Computed values

Cr2PdTe6, neutral Cr vacancy in a sheet, 36-atom cell by DFT-r2SCAN (remark: doubtful: the moment doesn't fit the electron count, so bands are partly filled on this k-mesh) -> total spin moment per cell 18.44 μB, maximum spin magnetic moment on a single atom 3.134 μB
Ni3CuAl2 (space group P4/mmm), neutral Ni-on-Cu antisite, 24-atom cell, from the pure elements by DFT-PBEsol -> defect formation energy 0.12 eV
Ta2N (tantalum heminitride) (space group P-31m), (10-11)-oriented surface, 13.4-Å-thick slab by DFT-HSE06 -> theoretical band gap 0.00 eV [measured: bulk Ta2N (phase not stated): band gap = 0 eV (metallic, no gap)]
vacancy-ordered double perovskite potassium hexachlorotitanate(IV) (space group Fm-3m), (111)-oriented surface, 16.9-Å-thick slab by DFT-r2SCAN -> VBM depth below vacuum 7.08 eV
Ga2Sr2Zn(010) surface (space group C2/m), 9.4-Å-thick slab by DFT-HSE06 -> theoretical band gap 0.00 eV
AgScYZn(110) surface (space group F-43m), 7.3-Å-thick slab by DFT-PBEsol -> surface energy per unit area 1.23 J m-2
CsScS2 (space group R3m), (11-20) surface, 17.2 Å film by DFT-r2SCAN -> surface energy per unit area 0.40 J m-2
Sn4S3SeTe4 (space group P3m1) by optB86b-vdW -> DOS within ~0.4 eV of EF 0.339 states/eV per atom
MgO3Zn2(11-20) surface (space group P-3m1), 4.5-Å-thick slab by HISS -> theoretical band gap 1.97 eV [measured: MgO3Zn2 (alloy, P63mc): band gap = 3.99 eV (film, optical transmission)]
BiLiO6Zr2 (space group R3) by mBJ -> theoretical largest Eg near the Fermi energy 4.165 eV, theoretical occupied-unoccupied gap 4.165 eV
As3Ba2La4N2(101) surface (space group I4/mmm), 4.8-Å-thick slab by DFT-HSE06 -> theoretical band gap 0.00 eV
HfNbS6Zr (space group P312) by vdW-DF-cx -> theoretical band gap 0.00 eV
ordered Zr0.6Ti0.4N (space group I4/mmm) by HISS -> DOS within ~0.4 eV of EF 0.335 states/eV per atom
AlB4P3As2 (space group R3m), neutral Al-on-B antisite (site 4 of 4), 70-atom cell by HSE12s -> theoretical largest Eg near the Fermi energy 0.983 eV, theoretical occupied-unoccupied gap 0.983 eV
KGdTe2 (space group R-3m), (10-10) surface, 7.7 Å film by HSE12 (remark: doubtful: it includes the strain energy of another functional's geometry) -> surface energy per unit area 0.61 J m-2
Ga3In3P4Sb2 (space group P1), neutral Sb_{i}, simulation box of 36 atoms by r2SCAN+D3(BJ)-ATM+SOC -> DOS within ~0.4 eV of EF 0.115 states/eV per atom